DFT results

With PET-OMat-S+D3(BJ) (machine-learned potential), we obtain for HfPtSi (space group Pnma) (+1% biaxial strain in the (001) plane) a cell volume per atom of 15.9 Å³/atom. Experiment gives unstrained HfPtSi (Pnma) a volume of 15.91 Å³/atom (diffraction). Calculations on GaBP2 (space group R3m) with PBEsol yield a cell volume per atom of 15.9 Å³/atom. With WC, we obtain for AlGa<sub>2</sub>Sb<sub>3</sub> (space group Cm, No. 8) a cell volume per atom of 29.3 Å³/atom. Calculations on tantalum phosphide (space group I4<sub>1</sub>md, No. 109) (-0.8% [100] uniaxial strain) with r2SCAN yield a cell volume per atom of 15.7 Å³/atom.